Computed values

Task: estimate the r2SCAN result for Zr₂TaWN₂ in P4mm, tetragonal.
Answer: volume 15 Å³ per atom

Q: What does MACE-MPA-0 (machine-learned potential) give for rock-salt LaSe in Fm-3m?
A: The bulk modulus is 67 GPa.
Experimentally, it has a bulk modulus of 74 GPa (powder, synchrotron X-ray diffraction in a diamond anvil cell).

Task: estimate the PET-OMAD-S (machine-learned potential) result for TiV₂B₆ in R3̄m, rhombohedral.
Answer: shear modulus (Hill average) 231.4 GPa, Young's modulus (Hill average) 531.3 GPa, highest zone-centre vibration of the computed cell 953.4 cm⁻¹, energy of mixing from TiB2 and VB2 in the P6/mmm structure 2.937 meV/atom, Poisson's ratio (Hill average) 0.148 and longitudinal speed of sound in a polycrystal 10.56 km/s

Q: What does PBE give for V in Im3̄m, cubic?
A: The elastic constant C11 is 272.1 GPa, the elastic constant C12 is 141.7 GPa, the elastic constant C44 is 30.38 GPa, the Poisson's ratio (Hill average) is 0.396, the longitudinal speed of sound in a polycrystal is 6.198 km/s and the transverse speed of sound in a polycrystal is 2.574 km/s.
In experiments on it, the C11 is 227.9 GPa (single crystal, 293 K, ultrasonic), the C12 is 119.1 GPa (cubic, single crystal, 200 K), the C44 is 43.2 GPa (bcc, 298 K), the Poisson's ratio is 0.37 (bcc), the longitudinal speed of sound is 5.93 km/s (polycrystal, 295 K, ultrasonic interferometry) and the transverse speed of sound is 2774 m/s, or 2.774 km/s (293 K).

Q: What does HSE06@PBE give for fluorite-type SrCl₂?
A: The computed smallest direct gap is 6.844 eV.
When it is measured, the band gap is 7.5 eV (Cl K and L2).

Task: estimate the r2SCAN result for hexagonal close-packed Zn (uniaxial [112̄0] strain of +3.6%) (remark: doubtful: the k-mesh, or the interpolation on it, may be too coarse).
Answer: energy relative to the unstrained cell 8.684 meV/atom and uniaxial stress, positive in tension 3.935 GPa

Task: estimate the PBEsol result for c-BAs (P = 12 GPa).
Answer: shear modulus (Hill average) 141.4 GPa, Young's modulus (Hill average) 339.2 GPa, elastic constant C11 332.5 GPa, elastic constant C12 116.1 GPa and elastic constant C44 169.1 GPa
In the lab, BAs (F-43m) at ambient pressure shows a C11 of 291 GPa (single crystal, 295 K, picosecond interferometry). In the lab, BAs (cubic, F-43m) at ambient pressure shows a shear modulus of 128 GPa, a Young's modulus of 388 GPa (single crystal), a C12 of 79.5 GPa (single crystal, 298 K) and a C44 of 149 GPa (single crystal, 298 K).

Task: estimate the PBEsol result for ordered Ga₀.₅Sc₀.₅N in P3m1, trigonal.
Answer: density 4.636 g/cm³, mean distance to the nearest neighbour 1.994 Å, lattice constant a 3.334 Å, lattice constant c 10.62 Å and mean distance from the Sc site to its 4 nearest neighbours 2.059 Å

Q: What does PBEsol give for zincblende TiC (remark: doubtful)?
A: The hole mass (harmonic mean over directions) is 0.820 m_e.

Task: estimate the GW (G0W0 from PBE) result for wurtzite ZnS in P63mc (-3% uniaxial strain along [0001]).
Answer: computed band gap 3.5 eV
Measurements on unstrained ZnS (2H, P63mc) find a band gap of 3.91 eV (2 K, gap at Gamma).

Q: What does r2SCAN give for GeSi3 in P-4m2 (+1.2% biaxial strain in the (110) plane)?
A: The computed band gap is 0.4 eV.

Q: What does WC give for SbBN₂ in P4̄m2, tetragonal (constrained to the AlBN₂ lattice)?
A: The density of states within about 0.2 eV of the Fermi level is 0.379 states/eV per atom and the mean Fermi velocity is 3.993 10⁵ m/s.

Q: What does PBE0@PBE give for CaCd₂As₂ in P3̄m1, trigonal (constrained to the CaCd₂P₂ lattice)?
A: The computed smallest direct gap is 1.893 eV.

Task: estimate the PET-OMAD-S (machine-learned potential) result for SrAu₂Si₂ in I4/mmm, tetragonal.
Answer: volume 19 Å³ per atom
In the lab, SrAu2Si2 (I4/mmm) shows a volume of 19.36 Å³/atom (diffraction).

Q: What does LDA give for ordered Cd₀.₅Hg₀.₅S in P3m1, trigonal?
A: The volume is 24 Å³ per atom.

Task: estimate the PBE+D3(BJ) result for B2 CuZn.
Answer: formation energy -0.1 eV per atom
In experiments on it, the formation enthalpy is -23.9 kJ/mol.